formula  symmetry  system  method  computed band gap [eV]  expt.
Hf₂SSe₃  No. 156  under biaxial strain of -3% in the (0001) plane  HSE06 hybrid DFT  0.71  unstrained Hf2SSe3 (alloy, P-3m1): band gap 1.35 eV (300 K, optical absorption edge)
rock-salt scandium(III) nitride  No. 225  under biaxial strain of +0.75% in the (110) plane  HSE12  1.20  unstrained ScN (rock salt, Fm-3m): band gap 1.2 eV (ARPES)
BaVSbO₆  No. 149  in the unit cell of BaTaSbO₆  HSE06 hybrid DFT  2.80  -
RbNaMnH₆  No. 216  -  HSE06 hybrid DFT  4.19  -
Mg₂SnSiAs₄  No. 82  biaxially strained by +2% in the (100) plane, cell otherwise fixed  HSE06 hybrid DFT  1.67  -
NbW₂Mo₄  No. 107  -  r²SCAN+rVV10  0.00  -
TiSHCl  No. 160  under biaxial strain of -0.8% in the (0001) plane  HSE06+D3  2.17  -
Ge2BiSc3Te8  Pm  +0.5% uniaxial strain along [010]  r²SCAN+rVV10  0.00  -
Cr₃Al₄  No. 139  under biaxial strain of -1.6% in the (001) plane  DFT (PBEsol)  0.00  -
ZnRhSi₂  No. 59  -  HSEsol  0.00  -
barium diazide  No. 11  -  HSE06 hybrid DFT  5.09  -
Co₆PdGe₄  No. 156  -  HSE12  0.00  -
Ca₂VO₄  No. 122  FM spin arrangement  HSE06 hybrid DFT  2.44  -
Ba₂Au₃Pb₄As  No. 115  in the unit cell of Ba₂Au₃Sn₄As  vdW-DF-cx  0.00  -
VMoS₂Te₂  No. 160  in the unit cell of WMoS₂Te₂  HSE06+D3(BJ)  0.00  -
CsTe  No. 189  pressurized to 0.5 GPa  DFT (PBEsol)  0.34  -